Bi<sub>2</sub>CoFeO<sub>6</sub> (Cm) by r²SCAN+U → largest site-resolved magnetic moment 3.73 Bohr magnetons, saturation magnetization 0.00 T, ferromagnetic stabilization energy relative to the lowest competing magnetic order -146 meV per magnetic atom
As<sub>2</sub>FeGe (I-42d) by PBE → average volume per atom 22.1 A^3/atom
LiMn<sub>2</sub>O<sub>6</sub>V (R3) by r²SCAN+rVV10 → average volume per atom 9.3 A^3/atom
AgP<sub>2</sub>Se<sub>6</sub>Tl (P-31c) by r2SCAN → formation energy per atom -0.20 eV/atom
F<sub>2</sub>Hg<sub>3</sub> (Pa-3) by r²SCAN+D4 → net magnetization 0.00 μB per atom
La2Mn3O9 (P-3m1) by r2SCAN → formation energy per atom -2.62 eV/atom
F<sub>4</sub>Tc (Cmce) by r2SCAN → largest site-resolved magnetic moment 1.56 Bohr magnetons, saturation magnetization 0.00 T, ferromagnetic stabilization energy relative to the lowest competing magnetic order -43 meV per magnetic atom
Au<sub>2</sub>Hg<sub>3</sub>S<sub>4</sub> (P-1) by r²SCAN+rVV10 → formation energy per atom -0.09 eV/atom
F<sub>6</sub>LiMgMo (Cm) by r²SCAN+U → largest site-resolved magnetic moment 1.69 Bohr magnetons, saturation magnetization 0.00 T, ferromagnetic stabilization energy relative to the lowest competing magnetic order -9 meV per magnetic atom
GaLiRh<sub>2</sub> (Fm-3m) by r2SCAN → formation energy per atom -0.55 eV/atom
As<sub>2</sub>Ba<sub>2</sub>S<sub>6</sub>Sn (P-3) by r2SCAN → density 3.96 g/cm³, energy relative to competing phases 58 meV/atom, cohesive energy 3.89 eV/atom
GaO<sub>4</sub>Ru (I4<sub>1</sub>md) by r²SCAN+rVV10 → density 6.35 g/cm³, energy relative to competing phases 1 meV/atom, cohesive energy 5.04 eV/atom
F<sub>8</sub>Fe<sub>3</sub> (P-1) by r²SCAN+U → largest site-resolved magnetic moment 4.05 Bohr magnetons, saturation magnetization 0.33 T, ferromagnetic stabilization energy relative to the lowest competing magnetic order -73 meV per magnetic atom
B<sub>8</sub>Hg<sub>6</sub>O<sub>15</sub> (P2/c), compare: mixture by PBEsol → E<sub>g</sub> (PBEsol) 2.60 eV
F<sub>3</sub>LiSn (R3m) by rev-vdW-DF2 → net magnetization 0.00 μB per atom
MnMoO<sub>4</sub> (I4<sub>1</sub>/a) by PBE+U → largest site-resolved magnetic moment 4.42 Bohr magnetons, saturation magnetization 0.00 T, ferromagnetic stabilization energy relative to the lowest competing magnetic order -2 meV per magnetic atom
FePO<sub>4</sub>·H<sub>2</sub>O (C2/c) by r²SCAN+U → compression modulus 74 GPa
BaFe<sub>4</sub>NaO<sub>8</sub> (P-31m) by r²SCAN+U → density 4.37 g/cm³, energy relative to competing phases 100 meV/atom, DOS at the Fermi level 0.24 per eV per atom
BF<sub>7</sub>Sn<sub>2</sub> (Ima2) by r²SCAN+rVV10 → average volume per atom 15.3 A^3/atom; vs experimental value: BF7Sn2 (P21/c): volume = 16.80 Å³/atom (diffraction)
Ba2NiC2 (P-3m1) by r2SCAN → average volume per atom 22.8 A^3/atom
Lu2Sn2O7 (Fd-3m) by r2SCAN → computed smallest direct gap 3.47 eV
orthorhombic GeS (Pnma) by r2SCAN → average volume per atom 22.1 A^3/atom; vs experimental value: volume = 20.54 Å³/atom (diffraction)
LiO<sub>2</sub>Pr (P4/mmm) by HSE06 (remark: 4f levels left out) → computed bandgap energy 1.98 eV
CsF<sub>7</sub>W (R3m) by PBE → formation energy per atom -2.79 eV/atom